Calculated properties

defect chalcopyrite In2Te4Zn by r²SCAN, of the electrons alone, at long wavelengths => refractive index anisotropy (Δn) 0.030, refractive index 2.954
Sr3Sn2O7 (Cmc21) by r²SCANh, of the electrons alone, at long wavelengths => refractive index anisotropy (Δn) 0.011, refractive index 1.897
ClO3SmTi (C2/m) by HSE06, of the electrons alone, at long wavelengths => refractive index anisotropy (Δn) 0.089, refractive index 2.001
O10SrV4 (P-1) by HSE06, on the structure from r²SCAN+U, of the electrons alone, at long wavelengths => refractive index anisotropy (Δn) 0.371, refractive index 2.120
PbS4Tm2 (Pnma) by HSE06, of the electrons alone, at long wavelengths => refractive index anisotropy (Δn) 0.027, refractive index 2.599
Zn2SnSe4 (I-42m) by r²SCAN, of the electrons alone, at long wavelengths => refractive index anisotropy (Δn) 0.060, refractive index 2.641
stibivanite-2O (O5Sb2V) by PBEsol+U, on the structure from r²SCAN+U, of the electrons alone, at long wavelengths => refractive index anisotropy (Δn) 0.138, refractive index 2.226
calcite-type InBO3 (R-3c) by r²SCANh, of the electrons alone, at long wavelengths => refractive index anisotropy (Δn) 0.099, refractive index 1.818 [experimental value: refractive index = 1.7717 (at 643.8 nm, along c, minimum-deviation prism)]